Crystal, Symmetry, Case, Functional, Result, lab value
ScGa, Pm-3m, -, DFT-PBE, density of states within about 0.2 eV of the Fermi level 0.470 states/eV per atom; mean Fermi velocity 4.039 10⁵ m/s; shear modulus (Hill average) 31.32 GPa; Young's modulus (Hill average) 82.70 GPa; elastic constant C11 89.41 GPa; elastic constant C12 70.17 GPa, -
praseodymium cuprate, "I4/mmm, no. 139", -, SCAN, density of states within about 0.2 eV of the Fermi level 0.457 states/eV per atom; spin polarisation near the Fermi level 83.93 %; largest spin moment on one atom 1.753 μB, "ordered moment = 0.45 μB (single crystal, for Cu, 20 K, single-crystal neutron diffraction)"
CaC2-type yttrium dicarbide, -, -, DFT-PBE, density of states within about 0.2 eV of the Fermi level 0.264 states/eV per atom; mean Fermi velocity 9.185 10⁵ m/s, -
titanium nickel silicide TiNiSi4, "R-3m, no. 166", -, SCAN, density of states within about 0.2 eV of the Fermi level 0.317 states/eV per atom, -
Ga2S2Te, "I4/mmm, no. 139", cell parameters taken from In2S2Te, DFT-PBE, density of states within about 0.2 eV of the Fermi level 0.837 states/eV per atom, -
hafnium molybdenum nitride HfMoN2, "P-3m1, no. 164", -, DFT-PBE, density of states within about 0.2 eV of the Fermi level 0.270 states/eV per atom; mean Fermi velocity 3.883 10⁵ m/s, -
Fe4Co3Ni, Cmmm, -, WC, density of states within about 0.2 eV of the Fermi level 1.003 states/eV per atom; spin polarisation near the Fermi level -70.60 %; largest spin moment on one atom 2.689 μB, -
MoAs, I41md, -, DFT-PBEsol, density of states within about 0.2 eV of the Fermi level 0.705 states/eV per atom; mean Fermi velocity 3.414 10⁵ m/s, -
Pd3Au3Sn2 intermetallic, "Pmm2, no. 25", -, DFT-PBEsol, density of states within about 0.2 eV of the Fermi level 0.399 states/eV per atom, -
L10 titanium aluminide, -, -, DFT-PBE, density of states within about 0.2 eV of the Fermi level 0.897 states/eV per atom; mean Fermi velocity 3.724 10⁵ m/s, -
zirconium tungsten carbide Zr4WC5, "R-3m, no. 166", -, DFT-PBEsol, density of states within about 0.2 eV of the Fermi level 0.242 states/eV per atom, -
RuCoNiAl6 intermetallic, "Imm2, no. 44", -, PW91, density of states within about 0.2 eV of the Fermi level 0.552 states/eV per atom, -
barium yttrium manganese oxide BaYMn2O5, "P4/mmm, no. 123", magnetic moments reversed on every other (001) plane, DFT-PBEsol, density of states within about 0.2 eV of the Fermi level 0.110 states/eV per atom; largest spin moment on one atom 3.681 μB; energy relative to the ferromagnetic start -169.3 meV per Mn atom, "BaYMn2O5 (P4/nmm): ordered moment = 3.91 μB (for Mn, powder neutron diffraction)"
InScAsI, "P-6m2, no. 187", -, vdW-DF-cx, density of states within about 0.2 eV of the Fermi level 0.378 states/eV per atom, -
YSn2, Fd-3m, -, DFT-PBE, density of states within about 0.2 eV of the Fermi level 0.892 states/eV per atom, -
titanium niobium nitride TiNbN2, "P4/mmm, no. 123", "ε_[100] = -2%, uniaxial", DFT-PBE, "density of states within about 0.2 eV of the Fermi level 0.472 states/eV per atom; mean Fermi velocity 7.658 10⁵ m/s; uniaxial stress, positive in tension -6.407 GPa", -